We ran hybrid DFT (HSE06) on Ca3GaO [Pm-3m, no. 221] ((001) biaxial strain, ε∥ = +1.6%, ε⊥ = 0) (remark: without LO-TO splitting) and found that its highest Γ-point phonon frequency is 291 cm-1.

We ran hybrid DFT (HSE06) on NbCoRuSi2 [I-4m2] (on the lattice of NbCoNiSi2) (remark: doubtful: the cells may be in different spin or electronic states, so their differences needn't come from the stated change; without LO-TO splitting) and found that its highest Γ-point phonon frequency is 586 cm-1.

When Rh4Zn3Al [I4/mmm, no. 139] is calculated with hybrid DFT (HSE06) (remark: without LO-TO splitting), the highest Γ-point phonon frequency is 312 cm-1.

We ran rVV10 on Ti3STe5 [P3m1, no. 156] (remark: without LO-TO splitting) and found that its highest Γ-point phonon frequency is 297 cm-1.

We ran DFT-PBEsol on CaBi2HfO6 [R3, no. 146] (ε_biax = -1.2% in the (0001) plane) (remark: without LO-TO splitting) and found that its highest Γ-point phonon frequency is 649 cm-1.

When AuAg4 [I4/m, no. 87] (at 2.5 GPa) is calculated with PET-OMat-S (machine-learned potential) (remark: without LO-TO splitting), the highest Γ-point phonon frequency is 149 cm-1.

When ZrSe2I2 [C2/m] (+1% biaxial strain in the (001) plane) is calculated with r2SCAN+D3(BJ) (remark: without LO-TO splitting), the highest Γ-point phonon frequency is 320 cm-1.

When ZrRh2Au [P4/mmm, no. 123] is calculated with DFT (r2SCAN) (remark: without LO-TO splitting), the highest Γ-point phonon frequency is 198 cm-1.

When BaAlSn [P-6m2, no. 187] is calculated with DFT (r2SCAN) (remark: without LO-TO splitting), the highest Γ-point phonon frequency is 310 cm-1.

When Zn6STe5 [C222, no. 21] is calculated with DFT-PBEsol (remark: without LO-TO splitting), the highest Γ-point phonon frequency is 276 cm-1.

When Sr2CrNbO6 [C2/m, no. 12] is calculated with DFT (r2SCAN) (remark: not the ground state; without LO-TO splitting), the highest Γ-point phonon frequency is 829 cm-1.

When TiSi2-type RuAl2 ((001) biaxial strain, ε∥ = -3%, ε⊥ = 0) is calculated with PET-MAD-S 1.6 (machine-learned potential) (remark: without LO-TO splitting), the highest Γ-point phonon frequency is 497 cm-1.

We ran DFT-PBEsol on CsZnP [P-6m2, no. 187] (remark: without LO-TO splitting) and found that its highest Γ-point phonon frequency is 317 cm-1.

We ran rVV10 on CoTeI [Pmmn] (+2.4% uniaxial strain along [100]) (remark: without LO-TO splitting) and found that its highest Γ-point phonon frequency is 225 cm-1.

We ran B3LYP on CsKPdGe2 [P-6m2] (remark: without LO-TO splitting) and found that its highest Γ-point phonon frequency is 382 cm-1.

We ran GFN1-xTB (tight binding) on In5NP4 [R3m] (remark: without LO-TO splitting) and found that its highest Γ-point phonon frequency is 416 cm-1.

We ran PET-MAD-S 1.6 (machine-learned potential) on LaAlF6 [Fm-3m, no. 225] (remark: without LO-TO splitting) and found that its highest Γ-point phonon frequency is 627 cm-1.

When La2Co2GeSi [P4mm, no. 99] is calculated with hybrid DFT (HSE06) (remark: doubtful: it relaxed to a cell whose proportions differ from the given one's by over 8%; without LO-TO splitting), the highest Γ-point phonon frequency is 267 cm-1.

We ran DFT-PBEsol on TiCoMo [Imma, no. 74] (remark: without LO-TO splitting) and found that its highest Γ-point phonon frequency is 352 cm-1.

We ran HSE12s on Hf5Cr [Cmmm, no. 65] (remark: without LO-TO splitting) and found that its highest Γ-point phonon frequency is 283 cm-1.

When Pb2Sn2SeTe3 [R3m] (-1% biaxial strain in the (0001) plane) is calculated with DFT (r2SCAN) (remark: without LO-TO splitting), the highest Γ-point phonon frequency is 143 cm-1.

We ran DFT (r2SCAN) on 3R-copper indium oxide (remark: without LO-TO splitting) and found that its highest Γ-point phonon frequency is 671 cm-1. Experiment gives it a highest zone-centre phonon of 678 cm⁻¹ (3-layer polytype, powder, Raman).

When MgAuAl4 [C2/m, no. 12] is calculated with EAM (force field) (remark: without LO-TO splitting), the highest Γ-point phonon frequency is 319 cm-1.

When eta-AuSn4 [Ccce, no. 68] (under uniaxial strain of -1.5% in the [100] direction) is calculated with DFT-PBEsol (remark: without LO-TO splitting), the highest Γ-point phonon frequency is 142 cm-1.

We ran DFT (r2SCAN) on Pb3HgSTe3 [R3m] (remark: without LO-TO splitting) and found that its highest Γ-point phonon frequency is 181 cm-1.

We ran DFT-PBEsol on Zr3Mg [Pmmm, no. 47] (remark: without LO-TO splitting) and found that its highest Γ-point phonon frequency is 258 cm-1.

When AgNi2Cu3 [P6/mmm] is calculated with EAM (force field) (remark: without LO-TO splitting), the highest Γ-point phonon frequency is 348 cm-1.

When Cs4Au2BiSb [Amm2] is calculated with hybrid DFT (HSE06) (remark: without LO-TO splitting), the highest Γ-point phonon frequency is 163 cm-1.

When CsMgAuSe2 [Cmme, no. 67] (lattice fixed to that of CsMgAuTe2) is calculated with DFT (r2SCAN) (remark: without LO-TO splitting), the highest Γ-point phonon frequency is 303 cm-1.

When CaAlNi4 [F-43m, no. 216] is calculated with DFT-PBEsol (remark: without LO-TO splitting), the highest Γ-point phonon frequency is 337 cm-1.

When CuPt-ordered In0.5Al0.5P [R3m, no. 160] (ε_biax = -2% in the (0001) plane) is calculated with PET-OMat-S+D3(BJ) (machine-learned potential) (remark: without LO-TO splitting), the highest Γ-point phonon frequency is 432 cm-1.

When W3Te5Se [Cm, no. 8] (lattice fixed to that of W3Te5S) is calculated with rVV10 (remark: without LO-TO splitting), the highest Γ-point phonon frequency is 245 cm-1.